PET-MAD-S 1.6 (machine-learned potential) gives CdAlS2F [P4/mmm] a softest optical mode frequency at q = 0 (negative if unstable) of -184.8 cm^-1.
DFT (PBE) gives a two-dimensional (2D) nanosheet of Nb3S5Se an electronic density of states near the Fermi level (within about 0.2 eV) of 0.774 states/eV per atom.
DFT (PBE) predicts that HfGeO4 [P-4m2] has a theoretical min. direct gap of 1.010 eV.
DFT (PBE) predicts that Ag5CuSn2 [Pmm2] (uniaxially strained by -0.5% along [010]) has a mean atomic volume of 18.7 Å³/atom.
DFT (PBEsol) predicts that CaSi2 [Fm-3m] has a mean atomic volume of 23.0 Å³/atom. When CaSi2 (P-3m1) is measured, the volume is 22.25 Å³/atom (diffraction).
LAK gives PbSrTi2O6 [P-6m2] a formation enthalpy of -2.80 eV per atom.
PET-OMAD-S (machine-learned potential) gives Zr2SiGe [Pmmm] a softest optical mode frequency at q = 0 (negative if unstable) of 95.81 cm^-1.
DFT (PBEsol) gives delafossite CuRhO2 [R-3m] (+3% (0001) biaxial strain, out-of-plane dimension fixed) (remark: without LO-TO splitting) a highest Γ-point phonon frequency of 646 cm^-1.